When Li3Ag2Cu (space group Amm2) is calculated with r2SCAN+rVV10, the electronic density of states near the Fermi level (within about 0.2 eV) is 0.295 states/eV per atom. We ran LDA on BaIrIn2 (space group Cmcm) and found that its electronic density of states near the Fermi level (within about 0.2 eV) is 0.530 states/eV per atom. When LiTiIrSi (space group F-43m) is calculated with HSE06, the volume is 13 Å3/atom. We ran MACE-MPA-0 (machine-learned potential) on Cd2GeTe4 (space group I-42m) and found that its elastic constant C44 is 14.80 GPa, its Poisson's ratio νH in the Hill approximation is 0.272, its longitudinal sound velocity vl (polycrystalline) is 2.501 km s⁻¹, its polycrystalline shear wave velocity is 1.400 km s⁻¹ and its elastic-constant Debye temperature TD is 139.6 K. We ran r²SCAN on Al6P4SbAs (space group C222) and found that its formation energy from the elements is -0.6 eV per atom. When Al2VCr2N5 (space group R3m) (in the Hf2VCr2N5 lattice) is calculated with r²SCAN (remark: doubtful), the magnetic moment is 0.4 μB per atom. When Te2O3F2 (space group P-1) is calculated with r2SCAN+D3(BJ), the lattice constant a is 5.068 Å, the lattice constant b is 6.215 Å, the c-axis length is 6.823 Å, the volumetric mass density is 5.721 g/cm³, the average nearest-neighbour interatomic distance is 1.918 Å and the distance from tellurium to the closest atom in its first coordination shell is 1.886 Å. Experimentally, it has a = 5.153, b = 6.257, c = 6.888 Å (single crystal, single-crystal X-ray diffraction, on the paper's own axes). We ran MACE-MPA-0 (machine-learned potential) on Ti3B2O (space group C2/m) and found that its formation energy from the elements is -1.2 eV per atom. When Mg6SnAl (space group P4/mmm) ((100) in-plane biaxial strain of +0.5%) is calculated with HSE06, the calculated VBM–CBM gap is 0.0 eV. We ran rev-vdW-DF2 on SrAg2SeTe (space group P3m1) ((10-10) in-plane biaxial strain of +1.5%) and found that its volume is 28 Å3/atom. When ordered BeS0.5Te0.5 (space group I-42d) is calculated with HSE06, the volume is 18 Å3/atom. When Bi2PbO5 (space group Cmc2_1) is calculated with r²SCAN, the onset of the high-absorption region (α ≥ 10/μm) is 2.306 eV, the optical reflectance for 589 nm light is 24.55 %, the refractive index at 589 nm is 2.936, the extinction coefficient k at 589 nm is 0.271, the refractive index at 193 nm is 2.336 and the extinction coefficient k at 193 nm is 1.212. When AgCd2AlS4 (space group I-42m) is calculated with HSE06, the calculated VBM–CBM gap is 2.5 eV. When Pd5PbAs (space group P4/mmm) is calculated with TM (remark: doubtful: it includes the strain energy of another functional's geometry), the formation energy from the elements is -0.4 eV per atom. When K6AsBi (space group P-6m2) ((10-10) in-plane biaxial strain of +1%) is calculated with SevenNet-l3i5 (machine-learned potential), the volume is 43 Å3/atom. When 2H-zinc sulfide ((11-20) in-plane biaxial strain of +3%) is calculated with CHGNet 0.3.0 (machine-learned potential) (remark: without LO-TO splitting), the highest-frequency Γ mode without LO–TO splitting is 279 cm^-1. As measured, unstrained ZnS (F-43m) has a highest zone-centre phonon of 277.5 cm⁻¹ (16 K, Raman scattering). We ran revTPSS on AuSnSb (space group P4222) (remark: doubtful: it includes the strain energy of another functional's geometry) and found that its formation energy from the elements is 0.0 eV per atom. When ZnAl4As4S (space group R3m) ((0001) plane strained biaxially by -3.6%, remaining dimensions unchanged) is calculated with TASK, the directional harmonic mean hole mass ⟨1/mh*⟩⁻¹ is 0.399 m0. We ran HSE06 on Ti4AuAl3 (space group P4/mmm) (remark: doubtful: it includes the strain energy of another functional's geometry) and found that its formation energy from the elements is -0.4 eV per atom. We ran PBEsol on ScRhSn (space group Pnma) (remark: without LO-TO splitting) and found that its highest-frequency Γ mode without LO–TO splitting is 250 cm^-1. We ran rVV10 on C26H12Cl4GaSe14 (space group P2_1/m) (in the C26H12Cl4GaS14 lattice) and found that its electronic density of states near the Fermi level (within about 0.4 eV) is 0.054 states/eV per atom. When Pt2Au3 (space group R-3m) (P = 8 GPa) is calculated with WC, the calculated VBM–CBM gap is 0.0 eV. When hexagonal lithium peroxide ((10-10) in-plane biaxial strain of -3%) is calculated with ωB97X, the volume is 8 Å3/atom. In the lab, unstrained LiO (P63/mmc) shows a volume of 8.37 Å³/atom (diffraction). We ran PBEsol on Nb6Mo5Ni (space group Immm) and found that its bulk modulus K is 225 GPa.